{"compound": "Mg3Pt2Cu", "space_group": "Cmmm, no. 65", "method": "r2SCAN meta-GGA", "ρ [g/cm³]": 9.458, "mean nearest-neighbor separation [Å]": 2.709, "unit cell dimension a [Å]": 4.221, "unit cell dimension b [Å]": 12.71, "unit-cell parameter c [Å]": 3.447, "avg. NN distance at the Pt site (14 neighbors) [Å]": 2.908}
{"compound": "Sr2ZnGa3", "space_group": "Pmm2, no. 25", "method": "r2SCAN meta-GGA", "computed energy band gap [eV]": 0.00}
{"compound": "Nb2Mo", "space_group": "Cmcm, no. 63", "method": "HSE06 hybrid DFT", "remark": "without LO-TO splitting", "highest Γ-point phonon frequency [1/cm]": 258}
{"compound": "MgSn2", "space_group": "R32", "method": "DFT (PBEsol)", "computed energy band gap [eV]": 0.00}
{"compound": "Ti2CuAl", "space_group": "Amm2", "method": "BLYP", "remark": "doubtful: it includes the strain energy of another functional's geometry", "enthalpy of formation [eV per atom]": -0.20}
{"compound": "KBaBO3", "space_group": "C2/m, no. 12", "method": "SevenNet-0 (machine-learned potential)", "bulk modulus B_0 [GPa]": 57}
{"compound": "InAl2NAs2", "space_group": "I-4m2, no. 119", "system": "ε_biax = +2% in the (001) plane", "method": "MS2", "energy relative to the unstrained structure [meV per atom]": 6.108, "average in-plane normal stress (+ tensile, − compressive) [GPa]": 2.639}
{"compound": "cadmium sulfide (CdS)", "space_group": "P63mc, no. 186", "system": "under 10 GPa", "method": "HSE06 hybrid DFT", "V/N [Å³ per atom]": 22.5, "experiment": "CdS (F-43m) at ambient pressure: volume 24.81 Å³/atom (diffraction)"}
{"compound": "Mo2WMn6Pt3", "space_group": "C2/m, no. 12", "method": "DFT (PBEsol)", "enthalpy of formation [eV per atom]": -0.13}
{"compound": "Bi3SbO2S4", "space_group": "Cm, no. 8", "method": "DFT (PBEsol)", "polycrystalline shear wave velocity [km s⁻¹]": 1.844, "elastic Debye temperature θ_D [K]": 219.6}
{"compound": "AlSCl", "space_group": "P3m1, no. 156", "system": "+1.5% [1-100] uniaxial strain", "method": "rVV10", "lowest q = 0 optical phonon frequency ν_opt (minus sign if imaginary) [1/cm]": 75.05}
{"compound": "ScTi2B6", "space_group": "P6/mmm, no. 191", "method": "optB88-vdW", "enthalpy of formation [eV per atom]": -0.99}
{"compound": "Pb2Sn2CdTe5", "space_group": "P3m1, no. 156", "method": "BLYP", "remark": "without LO-TO splitting", "highest Γ-point phonon frequency [1/cm]": 149}
{"compound": "HfWS2Te2", "space_group": "P3m1, no. 156", "method": "vdW-DF", "V/N [Å³ per atom]": 25.9}
{"compound": "Au2Sb", "space_group": "Fm-3m, no. 225", "method": "r2SCAN meta-GGA", "density of states N(E) averaged over approximately E_F ± 0.2 eV [states/eV per atom]": 0.339, "average v_F [10⁵ m/s]": 9.001}
{"compound": "PdPt2Bi2", "space_group": "R-3m, no. 166", "system": "ε_biax = -2% in the (0001) plane", "method": "SevenNet-0 (machine-learned potential)", "remark": "without LO-TO splitting", "highest Γ-point phonon frequency [1/cm]": 131}